When hexagonal HfNbN₂ (space group P6̄m2) is calculated with optB88-vdW, the calculated band gap is 0.00 eV.

When Al2SeS (space group P-6m2) is calculated with PBE+D3(BJ) (remark: doubtful), the lattice constant c is 15.99 Å.

When orthorhombic MgHfZr₂ (space group Pmm2) (at 8 gigapascals) is calculated with rSCAN, the density of states within about 0.2 eV of the Fermi level is 0.955 states/eV per atom.

We ran DFT-PBEsol on LiMnO2 (space group R3m) (remark: not the ground state) and found that its magnetic moment is 0.99 μB per atom.

We ran MS2 on Ga3AlP4 (space group Cm) (+1.5% biaxial strain in the (001) plane) and found that its calculated smallest direct gap is 1.738 eV.

When monoclinic Ga₂Al₂GeO₈ (space group C2/m) (with the lattice vectors of Ga₂Al₂SiO₈) is calculated with HSE06@PBE, the calculated band gap is 5.49 eV.

When ZrSi3Ge4 (space group P3m1) is calculated with rSCAN (remark: doubtful: it includes the strain energy of another functional's geometry), the formation energy is 0.18 eV per atom.

We ran DFT-PBEsol on orthorhombic CsHClF (space group Ima2) (-1% (010) biaxial strain) and found that its lattice constant a is 8.242 Å, its lattice constant b is 6.969 Å, its lattice constant c is 6.623 Å, its density is 3.289 g/cm³, its mean distance to the nearest neighbour is 1.748 Å and its shortest distance from F to its first shell of neighbours is 1.031 Å.

In the lab, unstrained NaAlTe2 (I4/mcm) shows c = 6.71 Å. We ran DFT-PBEsol on NaAlTe2 (space group I4/mcm) (+1.5% uniaxial strain along [100]) and found that its lattice constant c is 6.771 Å, its density is 4.537 g/cm³, its mean distance to the nearest neighbour is 2.831 Å, its shortest distance from Te to its first shell of neighbours is 2.646 Å and its longest distance from Te to its first shell of neighbours is 2.646 Å.

When monoclinic ZnGa₂Se₂Te₂ (space group C2) is calculated with DFT-PBEsol, the calculated band gap is 0.80 eV.

We ran DFT-PBEsol on tetragonal ScTaN₂F₂ (space group P4̄m2) (with the lattice vectors of YTaN₂F₂) and found that its calculated band gap is 2.25 eV.

We ran HSE06@PBE on rhombohedral ordered K₀.₅Li₀.₅BiO₃ (space group R3) (with the lattice vectors of KLiNb₂O₆) and found that its calculated smallest direct gap is 1.364 eV.

We ran DFT-PBE on NbNiAl2 (space group Fm-3m) and found that its lattice constant a is 6.163 Å, its density is 5.832 g/cm³ and its mean distance to the nearest neighbour is 2.669 Å.

We ran DFT-r2SCAN on monoclinic GaAl₆P₇ (space group Cm) (-2% (010) biaxial strain) and found that its lattice constant a is 16.53 Å, its lattice constant b is 3.924 Å, its lattice constant c is 9.291 Å, its density is 2.665 g/cm³, its mean distance to the nearest neighbour is 2.339 Å and its shortest distance from Ga to its first shell of neighbours is 2.338 Å.

When rhombohedral Ge₅Si₉ (space group R3m) (ε_biax = -4.5% in the (0001) plane, all other strains zero) is calculated with MACE-MPA-0 (machine-learned potential), the energy relative to the unstrained cell is 61.98 meV/atom and the mean in-plane stress, positive in tension is -11.51 GPa.

When B20 iron monosilicide (at 4 gigapascals) is calculated with DFT-PBE, the lowest optical phonon at the zone centre (negative if imaginary) is 211.4 cm⁻¹.

We ran vdW-DF-cx on AuSbSn2 (space group P-3m1) and found that its formation energy is 0.00 eV per atom.

When GdCo4P12 (space group Im-3) is calculated with PBE+U, the formation energy is -0.55 eV per atom.

When trigonal MgZn₅STe₅ (space group P3m1) is calculated with DFT-PBEsol (remark: without LO-TO splitting), the highest zone-center phonon is 313 cm⁻¹.

We ran SevenNet-l3i5 (machine-learned potential) on orthorhombic ordered Ta₀.₅Nb₀.₅Ni₃ (space group Pmm2) and found that its volume is 12.4 Å³ per atom.

We ran DFT-PBE on Hf2SnSiO8 (space group I-4m2) (-3% biaxial strain in the (001) plane) (remark: without LO-TO splitting) and found that its highest zone-center phonon is 947 cm⁻¹.

We ran HSE06@PBE on orthorhombic NaLuHf₂O₆ (space group Pmm2) and found that its calculated band gap is 4.75 eV.

We ran DFT (LDA) on tetragonal ordered CdSe₀.₄Te₀.₆ (space group I4̄m2) and found that its electron effective mass is 0.04 electron masses.

We ran DFT-PBEsol on CsCl-type nickel beryllide and found that its density of states within about 0.2 eV of the Fermi level is 0.465 states/eV per atom and its mean Fermi velocity is 4.212 10⁵ m/s.